Calculated properties

[DFT (LDA)] WNbS4 (#8), two-dimensional crystal, thickness 1 layer: cleavage energy = 0.43 J m-2
[DFT-PBEsol] HgCd5S6 (#156), neutral S vacancy (site 1 of 6), periodic cell with 36 atoms: mean outward relaxation of the nearest neighbours around the defect = -0.418 Å, greatest distance moved by any host atom = 0.686 Å
[DFT-PBEsol] CoAgAl2 (P4/mmm): min. optical phonon freq. at Γ (imag. as negative) = 90.99 1/cm
[HSE06@PBE] Ga2PAs (#26), (110) slab, film thickness 3.4 Å: calculated band gap = 2.72 eV [measured: bulk Ga2PAs (alloy, F-43m): band gap = 2.0 eV (300 K)]
[MACE-MPA-0 (machine-learned potential)] MgCdZn2O4 (P3m1): B_0 = 110 GPa
[DFT-PBEsol] CdCrSTe (#156), (11-20) slab, film thickness 7.6 Å: net magnetic moment μ = 0.75 μB/atom
[MACE-MPA-0 (machine-learned potential)] Al2In2S5O (#5): enthalpy of formation = -0.92 eV/atom
[DFT-HSE06] orthorhombic CoTe2 (Pnnm): max. atomic spin moment m_s = 1.372 Bohr magnetons